Simulation summary

According to HSE06, SiAs2Te4 (P42/m, No. 84) has a calculated band gap of 1.30 eV.

At the HSE06 level, double perovskite WCa3O6 shows a calculated band gap of 4.71 eV. As measured, WCa3O6 (P21/c) has a band gap of 3.6 eV (powder, diffuse reflectance).

At the an optimally tuned hybrid with spin-orbit coupling level, Cs2MnAlC6N6 (Fm-3m, No. 225) shows a calculated band gap of 4.70 eV.

At the HSE06 level, In2SbAs (I-42d, No. 122) shows a calculated band gap of 0.32 eV. In the lab, InAs0.50Sb0.50 (alloy, zinc blende, F-43m) shows a band gap of 0.11 eV (film, 5 K, magneto-infrared transmission).

According to HSE06, MoS2 (C2/m, No. 12) has a calculated band gap of 0.00 eV.

According to G0W0 with spin-orbit coupling, ZnCdMgAs2 (P3m1, No. 156) has a calculated band gap of 0.63 eV.

According to HSE06, GaIn4As5 (I-4, No. 82) has a calculated band gap of 0.50 eV. Experiment gives Ga0.2In0.8As (alloy, F-43m) a band gap of 0.51 eV (film, 300 K, direct, epitaxial single crystal on (100) GaAs, n = 1e17 to 1e18 cm-3, electroreflectance).

At the r2SCAN+rVV10 level, AlCu4MnBa4 (P2/m, No. 10) shows a calculated band gap of 0.00 eV.

At the HSE06 level, Cu2SiO3 (P63/mmc) shows a calculated band gap of 3.69 eV.

According to r2SCAN, AuTa2Ti (P4/nmm, No. 129) has a calculated band gap of 0.00 eV.

At the PBE0 level, pyrochlore Y2Ge2O7 (Fd-3m, No. 227) shows a calculated band gap of 6.02 eV.

According to HSE06, Zn31PbTe32 (Pm, No. 6) has a calculated band gap of 1.47 eV.